DFT results

According to DFT (LDA), Sb₄S₃Te₃ (Cm) has a theoretical band gap of 0.23 eV.

According to DFT-PBEsol, a CsCNS(100) slab (Pnma) (thickness t = 7.9 Å) has a theoretical band gap of 4.17 eV.

According to PBE+D3(BJ), a 2D sheet of Y₂GeI₂ (R3̄m) (3 monolayers) (remark: doubtful: the gap is so narrow that the bands may be crossed or inverted) has a theoretical band gap of 0.10 eV.

At the DFT-PBE level, AlGaPSb (R3m) shows a theoretical band gap of 0.29 eV.

At the vdW-DF-cx level, a 2D sheet of orthorhombic GeS (Pnma) (1-layer-thick film) shows a theoretical band gap of 1.74 eV. In the lab, GeS (Pnma) shows a band gap of 1.6 eV (nanostructure, 60 layers, absorption edge).

According to HSE06@PBE, SiO₂ (I4₁/amd) has a theoretical band gap of 8.17 eV. Experimentally, SiO2 (phase not stated) has a band gap of 9.0 eV (indirect).

At the DFT (r2SCAN) level, an Os₂LuSi₂(100) slab (I4/mmm) (thickness t = 6.2 Å) shows a theoretical band gap of 0.00 eV.

At the hybrid DFT (HSE06) level, the (11-20) surface of 2H-CuGaO2 (P63/mmc) (7.6 Å film) shows a theoretical band gap of 2.02 eV. Measurements on bulk CuGaO2 (phase not stated) find an optical gap of 3.6 eV (direct absorption edge, at F and L points).